First-principles data

PaSe$_{2}$Cl (space group Pm, no. 6)
functional: HSE06
calculated minimum vertical gap between the valence and conduction bands: 1.29 eV

La2CoCrO6 (space group R-3)
functional: r2SCAN+U
E$_{form}$: -2.87 eV atom⁻¹

Tl$_{2}$Cu$_{2}$HfTe$_{4}$ (space group P4$_{2}$/mcm, no. 132)
functional: r2SCAN+rVV10
compression modulus: 32 GPa

FeSnF5 (space group I4)
functional: r2SCAN
cell volume per atom: 15.6 Å³/atom

K2NiF4-type barium orthoplumbate
functional: HSE06
magnetic moment per atom: 0.00 μ_B/atom

NaLi$_{2}$MgAlS$_{4}$ (space group P2$_{1}$, no. 4)
functional: r2SCANh
E$_{form}$: -1.52 eV atom⁻¹

Mn$_{2}$OI$_{2}$ (space group I4/mmm, no. 139)
functional: HSE06
calculated minimum vertical gap between the valence and conduction bands: 3.49 eV
density: 4.53 g/cm³

lithium trifluoroberyllate (space group Pnma, no. 62)
functional: r2SCAN0
calculated band gap: 13.55 eV

Ag2Se (space group Cmcm)
functional: r2SCAN+rVV10
cell volume per atom: 20.4 Å³/atom
measured: Ag2Se (P212121): volume = 19.86 Å³/atom (290 K, diffraction)

K2GeP2 (space group Ibam)
functional: HSEsol
E$_{form}$: -0.43 eV atom⁻¹

NaCl-type strontium polonide
functional: HSEsol
E$_{form}$: -1.72 eV atom⁻¹

W$_{2}$Ni$_{3}$As (space group P6$_{3}$/mmc, no. 194)
functional: r2SCAN
cell volume per atom: 12.4 Å³/atom